Simulation summary

La2NTe(001) surface [P4/nmm, tetragonal], 9.3 Å film
functional: HSE
computed band gap: 0.00 eV

Sc3Ru2Pt, slab model of the (101) surface, about 12 Å thick ({310} on the underlying cubic axes)
functional: HSE
computed band gap: 0.00 eV

MgLaPd2Al(100) surface [P4/nmm, tetragonal], 6.4 Å film
functional: HISS
computed band gap: 0.00 eV

PbSnO3(11-20) surface [R-3, rhombohedral], 10.9 Å film
functional: HSE
computed band gap: 4.20 eV
measured: bulk PbSnO3 (Fd-3m): band gap = 2.8 eV (powder, UV-vis diffuse reflectance)

IrPt3Sb8(0001) surface [R-3, rhombohedral], 3.7 Å film
functional: r2SCAN+rVV10+SOC
computed band gap: 0.00 eV

PH4I [P4/nmm, tetragonal], two-dimensional structure, 1 layer
functional: r2SCAN+D3(BJ)
computed band gap: 4.47 eV

CaY2Te3, slab model of the (010) surface, about 9 Å thick, with Mg for the outermost Ca
functional: DFT-LDA
computed band gap: 0.00 eV

Mg2SnGeO6 [C2/m, monoclinic]
functional: DD-RSH-CAM
computed band gap: 5.70 eV